DFT results

crystal	symmetry	system	theory	result	measured
YbAgGe (ytterbium silver germanide)	P6̄2m	-	rev-vdW-DF2	m_spin(Yb) 0.00 μ_B	ordered moment = 1.62 μB (for Yb, neutron diffraction)
antiferroelectric orthorhombic PbHfO₃	-	-	B3LYP	theoretical min. direct gap 4.41 eV	band gap = 3.4 eV (perovskite, optical measurement)
ilmenite NaBiO3	R-3	on the r2SCAN structure	mTASK	theoretical min. direct gap 2.67 eV	-
orthorhombic PdSe₂	Pbca	-	r2SCANh	theoretical min. direct gap 1.57 eV	-